First-principles data

| compound | space group | case | lab value | functional | remark | result |
|---|---|---|---|---|---|---|
| Sn$_{7}$Li$_{5}$ | I4mm | - | - | PET-MAD-S 1.6 (machine-learned potential) | - | volume 22.6 Å³/atom |
| A15 PtNb$_{3}$ | Pm$\bar{3}$n | external pressure of 2 GPa | PtNb3 (Pm-3n) at ambient pressure: volume 17.16 Å³/atom (diffraction) | LAK | - | volume 18.0 Å³/atom |
| CdPbSSe | P3m1 | - | - | GLLB-SC | - | electron effective mass 0.24 m_e |
| VO2 | Pmc21 | +4.5% biaxial strain in the (001) plane | - | revTPSS | not the ground state | magnetic moment 0.00 μB/atom |
| Zn$_{2}$CdO$_{3}$ | Imm2 | - | - | DFT-PBE | - | formation energy -1.28 eV/atom |
| VTiN$_{2}$ | Pmm2 | under biaxial strain of -1% in the (010) plane | - | GFN1-xTB (tight binding) | - | energy relative to the unstrained cell 1.847 meV/atom; mean in-plane stress, positive in tension -3.881 GPa |
| HgMgSeTe | R3m | -4.5% uniaxial deformation along [1$\bar{1}$00] | - | DFT-r2SCAN | - | lowest optical phonon at the zone centre (negative if imaginary) 29.37 cm⁻¹ |
| MgLi$_{3}$ | Fm$\bar{3}$m | - | - | DFT (LDA) | - | volume 18.9 Å³/atom |
| VCoAs$_{2}$ | Pmn2$_{1}$ | - | - | MACE-MPA-0 (machine-learned potential) | - | shear modulus (Hill average) 69.81 GPa; Young's modulus (Hill average) 177.4 GPa; Poisson's ratio (Hill average) 0.271; longitudinal speed of sound in a polycrystal 5.499 km/s; transverse speed of sound in a polycrystal 3.082 km/s; elastic Debye temperature 417.2 K |
| Pd$_{2}$CoTi$_{3}$Ge$_{3}$ | Amm2 | - | - | DFT-PBE | - | density of states within about 0.2 eV of the Fermi level 0.774 states/eV per atom |
| Ti$_{2}$La$_{3}$N$_{3}$O$_{4}$ | I$\bar{4}$m2 | external pressure of 4 GPa | - | PBEsol0 | - | computed band gap 2.86 eV |
| SiCO$_{4}$ | P2$_{1}$ | under biaxial strain of +2.4% in the (010) plane | - | DFT-r2SCAN | - | volume 11.1 Å³/atom |
| SnZrBa$_{2}$O$_{6}$ | Fm$\bar{3}$m | - | - | DFT-PBEsol | - | formation energy -2.87 eV/atom |
| NiPd$_{2}$Co | Cm | - | - | DFT-PBE | - | volume 13.3 Å³/atom |
| WNbSSe3 | P3m1 | - | - | PET-OMAD-S (machine-learned potential) | doubtful: it includes the strain energy of another functional's geometry | formation energy -0.80 eV/atom |
| Na$_{2}$Te | P6$_{3}$/mmc | - | Na2Te (Fm-3m): formation enthalpy -351.3 kJ/mol, or -1.214 eV/atom (298 K) | SevenNet-l3i5 (machine-learned potential) | - | formation energy -0.88 eV/atom |